First-principles data

r²SCAN predicts that Cu2ZnGeTe2Se2 in P1 has a cell volume per atom of 24.4 Å³ per atom.
PBEsol gives V4MgC2Sb in P-6m2 a cell volume per atom of 13.2 Å³ per atom.
CHGNet 0.3.0 (machine-learned potential) predicts that A15 V3Sn in Pm-3n ((001) in-plane biaxial strain of +0.5%) has a cell volume per atom of 15.4 Å³ per atom. As measured, unstrained V3Sn (Pm-3n) has a volume of 15.39 Å³/atom (diffraction).
rVV10 predicts that LaZnGa3 in I4mm has a cell volume per atom of 20.8 Å³ per atom.
r²SCAN predicts that Ta3NbAs4Se4 in Pm has a cell volume per atom of 19.3 Å³ per atom.
LDA gives VMnGa in I4mm (uniaxial [001] strain of +1.5%) a cell volume per atom of 12.0 Å³ per atom.
r²SCAN predicts that MgHf2Ir in Fm-3m has a cell volume per atom of 18.5 Å³ per atom.
PBEsol predicts that CSi5 in Imm2 has a cell volume per atom of 16.2 Å³ per atom.
LDA predicts that Hf2WRu in P4/mmm has a cell volume per atom of 16.8 Å³ per atom.
HISS gives InGa2Al3As4Sb2 in Cm (uniaxial [100] strain of +1.5%) a cell volume per atom of 25.6 Å³ per atom.
r²SCAN+SOC gives BaZn in Pm-3m a cell volume per atom of 34.0 Å³ per atom.
PBEsol predicts that Pb2CdSnSe4 in R-3m has a cell volume per atom of 26.3 Å³ per atom.
LDA predicts that GaIn2Sb3 in P3m1 has a cell volume per atom of 31.6 Å³ per atom.
MS-PBEl gives MnCoNiZn in F-43m a cell volume per atom of 11.6 Å³ per atom.
PET-OMat-S (machine-learned potential) predicts that HfNbFe in Imma has a cell volume per atom of 16.9 Å³ per atom.
PBEsol predicts that Zr3Mo in P4/nmm has a cell volume per atom of 20.1 Å³ per atom.